Within r2SCAN+rVV10, orthorhombic Mo2WO9 (space group Cmmm, No. 65) is found to have a bulk modulus of 184 GPa.
Within WC, a neutral missing Sn atom (site 3 of 4) in orthorhombic ordered Sn0.5Si0.375Ge0.125O2 (space group Imm2, No. 44) (supercell size: 24 atoms) is found to have a net spin moment of the cell of 3.984 μB and a largest spin moment on one atom of 0.547 μB.
A Se dopant on an As site in rhombohedral Hg2AsI (space group R3m, No. 160) (25% Se doping) was studied in revPBE, where its density of states within about 0.4 eV of the Fermi level equals 0.193 states/eV per atom.
Within PET-OMat-S (machine-learned potential), tetragonal HfCoNiSi2 (space group I-4m2, No. 119) (remark: without LO-TO splitting) is found to have a highest zone-center phonon frequency of 508 cm⁻¹.
Within PBE, a neutral missing Ge atom (site 4 of 5) in rhombohedral ordered Sn0.125Ge0.625Si0.25 (space group R3m, No. 160) (supercell size: 32 atoms) is found to have a density of states within about 0.4 eV of the Fermi level of 0.192 states/eV per atom.
As measured, TaSi2 (P6422) has a formation enthalpy of -28 kcal/mol (C40). C40 TaSi2 (space group P6422) was studied in PW91 (remark: doubtful: it includes the strain energy of another functional's geometry), where its formation energy equals -0.43 eV per atom.
A neutral missing Ta atom in hexagonal TaTiB4 (space group P6/mmm, No. 191) (supercell size: 24 atoms) was studied in PBE, where its density of states within about 0.4 eV of the Fermi level equals 0.162 states/eV per atom.
In the lab, bulk AgGaS2 (I-42d) shows a band gap of 2.7 eV. The (110) surface of chalcopyrite AgGaS2 (space group I-42d) (7.9 Å film) was studied in PBE, where its calculated band gap equals 1.81 eV.
ScV4N5 (space group P4/mmm) was studied in PBEsol, where its density of states within about 0.2 eV of the Fermi level equals 0.650 states/eV per atom.
Within r²SCAN, CaCd2As2 (space group P-3m1) (remark: doubtful: it includes the strain energy of another functional's geometry) is found to have a formation energy of -0.73 eV per atom.
In experiments on Th3Ge2 (P4/mbm), the volume is 26.51 Å³/atom (diffraction). tetragonal Th3Ge2 (space group P4/mbm, No. 127) was studied in r²SCAN, where its volume equals 26.6 Å³ per atom.
A La dopant on a Hf site in a sheet of ordered Hf0.5Ti0.5Se2 (1 in every 6 substituted) was studied in r²SCAN, where its lattice constant a equals 3.712 Å, its lattice constant b equals 6.444 Å, its height between the outermost atoms equals 3.336 Å, its mean distance from the doped site to its 6 nearest neighbours equals 2.930 Å and its change in area per atom equals 2.166 %.
A (11-20) slab of hexagonal ZrWC2 (space group P-6m2, No. 187) (7.6 Å thin film) was studied in PBEsol, where its mean distance to the nearest neighbour equals 2.111 Å, its distance between the film's outermost nuclei equals 6.371 Å and its shortest distance between two atoms equals 1.982 Å.
A N dopant on an O site in orthorhombic zinc oxide (space group Imm2, No. 44) (12.5% N-doped, under -4.5% (110) epitaxial strain) was studied in PBEsol (remark: doubtful), where its net spin moment of the cell equals 0.492 μB and its largest spin moment on one atom equals 0.179 μB.
A P dopant on a Te site (next to 3 Ga) in trigonal ordered In0.25Ga0.75Te0.5Se0.5 (space group P3m1, No. 156) (1 in every 8 substituted) was studied in PBE+D3(BJ) (remark: doubtful), where its net spin moment of the cell equals 0.280 μB and its largest spin moment on one atom equals 0.017 μB.
Within r²SCAN, a neutral missing Pb atom (site 1 of 2) in trigonal PbGeC2 (space group P3m1, No. 156) (supercell size: 32 atoms) (remark: doubtful: the moment doesn't fit the electron count, so bands are partly filled on this k-mesh) is found to have a net spin moment of the cell of 2.938 μB and a largest spin moment on one atom of 0.486 μB.
Within r²SCAN, rhombohedral Hf2Ti2NbN5 (space group R3m, No. 160) is found to have a density of states within about 0.4 eV of the Fermi level of 0.388 states/eV per atom.
A neutral Ta-on-Nb antisite defect in rhombohedral ordered TiTa0.5Nb0.5C2 (space group R3m, No. 160) (32-site supercell, all Δμ = 0 relative to the elemental phases) was studied in PBEsol, where its formation energy equals -0.15 eV.
hexagonal CsMgCl3 (space group P63/mmc) was studied in PET-OMAD-S (machine-learned potential), where its volume equals 27.6 Å³ per atom.
Within PBEsol, a (11-20) slab of hexagonal lutetium (space group P6_3/mmc, No. 194) (10.5 Å thin film) is found to have a density of states within about 0.2 eV of the Fermi level of 1.854 states/eV per atom.
Experimentally, AlN (wurtzite, P63mc) has an electron affinity of 1.9 eV (298 K). Within LDA, a (10-10) slab of wurtzite aluminum nitride (8.0 Å thin film) is found to have an electron affinity of 3.29 eV.
A (001) slab of monoclinic NaBiO2 (space group C2/c, No. 15) (9.6 Å thin film) was studied in PBE, where its electron affinity equals 2.62 eV.
Within SevenNet-l3i5 (machine-learned potential), a Mg dopant on a Cu site (12-fold site) in tetragonal dicopper antimonide (space group P4/nmm, No. 129) (1 in every 16 substituted) is found to have a substitution energy of -0.11 eV.
Within LDA, a (10-10) slab of anti-CdI2-type tantalum hemicarbide (8.0 Å thin film) (remark: doubtful: it includes the strain energy of another functional's geometry) is found to have a surface energy of 4.22 J/m².
SnGePAs (space group Cm) was studied in PBE, where its density of states within about 0.4 eV of the Fermi level equals 0.278 states/eV per atom.
monoclinic CdHgZr2P3Cl3 (space group Cm, No. 8) was studied in PET-OMAD-S (machine-learned potential) (remark: doubtful: it includes the strain energy of another functional's geometry), where its energy of mixing from Cd2Zr2P3Cl3 and Hg2Zr2P3Cl3 in the C2/m structure equals 0.186 meV/atom.
A (0001) slab of rhombohedral InCu3O2 (space group R-3m, No. 166) (6.5 Å thin film) was studied in PBE, where its electron affinity equals 3.73 eV.
A neutral missing C atom (4-fold site) in orthorhombic ZrSiC2 (space group Pmc2_1, No. 26) (32-site supercell, all Δμ = 0 relative to the elemental phases) was studied in PBE, where its formation energy equals 0.98 eV.
Within PBEsol, a neutral Li interstitial in SiO2 (space group Pna21) (24-atom cell, Si-rich) (remark: doubtful: it includes the strain energy of another functional's geometry) is found to have a formation energy of 1.36 eV.
A (010) slab of orthorhombic W2Mo (space group Fmmm, No. 69) (4.5 Å thin film) was studied in PBEsol, where its work function equals 4.61 eV.
Within PW91, a (101) slab of tetragonal ditantalum silicide (space group I4/mcm, No. 140) (9.7 Å thin film) is found to have a work function of 4.15 eV.
Within r²SCAN, a neutral Zn vacancy (site 6 of 7) in ZnS (space group Cm) (42-atom cell) (remark: doubtful: the moment doesn't fit the electron count, so bands are partly filled on this k-mesh) is found to have a net spin moment of the cell of 0.867 μB and a largest spin moment on one atom of 0.103 μB.